First-principles data

HISS run on Zn2MnI6 (zinc manganese iodide) in #162 finished: net spin moment = 0.56 μB per atom
PBEsol+SOC run on Ba2TaS2Se2 in #139 finished: D(E) averaged from about 0.2 eV below to about 0.2 eV above EF = 0.474 states/eV per atom
GGA-PBEsol run on Y6C3Se2S in #12, at 3 GPa finished: frequency of the lowest Γ-point optical mode (negative values denote imaginary frequencies) = 128.8 1/cm
GGA-PBEsol run on intermetallic TiTaAgAl5 in #123 (remark: without LO-TO splitting) finished: highest phonon wavenumber at q = 0 (without LO–TO splitting) = 331 1/cm
HSE run on intermetallic CuAgIn4Sn4 in #38 finished: formation energy from the elements = 0.09 eV/atom
HSE run on Cs2NaAsBr6 in #225, on the lattice of Cs2NaInBr6 finished: computed min. direct gap = 3.432 eV
PET-MAD-S 1.6 (machine-learned potential) run on LaAg5F8 (lanthanum silver fluoride) in #119 finished: G_Hill = 7.66 GPa, E_Hill = 22.17 GPa, elastic stiffness coefficient c11 = 79.38 GPa, elastic stiffness coefficient c12 = 54.12 GPa, elastic stiffness coefficient c13 = 64.89 GPa, elastic stiffness coefficient c33 = 118.2 GPa
HSE run on Ti6Ge2Si in P-62m finished: computed band-gap energy = 0.00 eV
mBEEF run on intermetallic ZnCd2 in #225 (remark: doubtful) finished: D(E) averaged from about 0.2 eV below to about 0.2 eV above EF = 0.344 states/eV per atom, Fermi velocity averaged over the Fermi surface = 13.06 10⁵ m/s
GGA-PBEsol run on intermetallic Rh5Pt in #123 finished: D(E) averaged from about 0.2 eV below to about 0.2 eV above EF = 1.378 states/eV per atom
rev-vdW-DF2 run on HfZr2TiN4 in Pmm2 (remark: doubtful: it includes the strain energy of another functional's geometry) finished: formation energy from the elements = -1.93 eV/atom
r²SCAN run on SnSe3 (tin selenide) in #123 (remark: without LO-TO splitting) finished: highest phonon wavenumber at q = 0 (without LO–TO splitting) = 171 1/cm
evGW0@r2SCAN run on RbTlPdF3Br in #6, -1% biaxial strain in the (001) plane finished: computed min. direct gap = 4.598 eV
LDA run on intermetallic Mo3Cu in #223 finished: D(E) averaged from about 0.2 eV below to about 0.2 eV above EF = 0.769 states/eV per atom
PET-MAD-S 1.6 (machine-learned potential) run on Cu2SnO2 (copper tin oxide) in #15, on the lattice of Cu2PbO2 finished: frequency of the lowest Γ-point optical mode (negative values denote imaginary frequencies) = 34.87 1/cm
GGA-PBEsol run on hexagonal gadolinium oxysulfide in #164 finished: cell volume per atom = 16.6 Å³ per atom [measured: volume 17.15 Å³/atom (293 K, diffraction)]
GGA-PBEsol run on intermetallic HfNi5 in #65 (remark: without LO-TO splitting) finished: highest phonon wavenumber at q = 0 (without LO–TO splitting) = 269 1/cm
HSE run on ZrTiNi2Ge4 (zirconium titanium nickel germanide) in #99 finished: elastic stiffness coefficient c33 = 177.4 GPa, elastic stiffness coefficient c44 = 89.38 GPa, ν_VRH = 0.288, longitudinal acoustic velocity (polycrystalline average) = 5.384 km/s, polycrystalline transverse sound velocity = 2.937 km/s, θD from elastic constants = 393.6 K
LDA run on intermetallic Li2CdIn in #216, on the lattice of Li2IrIn finished: D(E) averaged from about 0.2 eV below to about 0.2 eV above EF = 0.207 states/eV per atom, Fermi velocity averaged over the Fermi surface = 12.28 10⁵ m/s
GGA-PBEsol run on CsTlLi2Sn2S4 in #8 finished: formation energy from the elements = -0.82 eV/atom
GGA-PBEsol run on In5PSb4 in #160, +3% biaxial strain in the (0001) plane finished: frequency of the lowest Γ-point optical mode (negative values denote imaginary frequencies) = 25.66 1/cm
r2SCAN50 run on Hg2Zn3S2Se3 in R3m, on the lattice of Cd2Zn3S2Se3 finished: computed band-gap energy = 3.32 eV
HSE run on infinite-layer SrCuO2 in #123, +1.6% biaxial strain in the (001) plane (remark: without LO-TO splitting) finished: highest phonon wavenumber at q = 0 (without LO–TO splitting) = 455 1/cm [measured: unstrained SrCuO2 (Cmcm): highest zone-centre phonon 580 cm⁻¹ (single crystal, polarized far-infrared reflectivity fit)]
GGA-PBEsol run on Sr2Ir2GaGe (strontium iridium gallium germanide) in #99 finished: lattice parameter along the a axis = 4.261 angstrom, length of lattice vector c = 7.491 angstrom, ρ = 8.571 g/cc, average nearest-neighbor distance = 2.721 angstrom